Within HSE06, aluminum niobate [I$\bar{4}$m2, #119] is found to have a computed E$_{g}$^dir of 3.334 eV. wurtzite cadmium telluride [P6$_{3}$mc, #186] was studied in HSE06, where its computed E$_{g}$^dir equals 1.558 eV. In the lab, CdTe (P63mc) shows a band gap of 1.47 eV (film, UV-Vis absorption). Within GFN1-xTB (tight binding), CSi$_{13}$ [R3m, #160] (remark: doubtful: the gap is so narrow that the bands may be crossed or inverted) is found to have a computed E$_{g}$^dir of 0.250 eV. GaN$_{6}$Sc$_{5}$ [P2/m, #10] was studied in r2SCAN0, where its computed E$_{g}$^dir equals 2.323 eV. Within WC, GaBr2I [P63/mmc] (-1.5% biaxial strain in the (11-20) plane) is found to have a computed E$_{g}$^dir of 1.068 eV. Ca$_{4}$ClIP$_{2}$ [R$\bar{3}$m, #166] was studied in r2SCANh+SOC, where its computed E$_{g}$^dir equals 2.766 eV. Within r2SCAN-L, HZO [Cmmm, #65] ((100) biaxial strain, ε = +1.5%) is found to have a computed E$_{g}$^dir of 3.731 eV. Within MGGAC, 2H-aluminum nitride (+2% [0001] uniaxial strain) is found to have a computed E$_{g}$^dir of 5.448 eV. Experiment gives unstrained AlN (adamantine, P63mc) a band gap of 6.2 eV (300 K).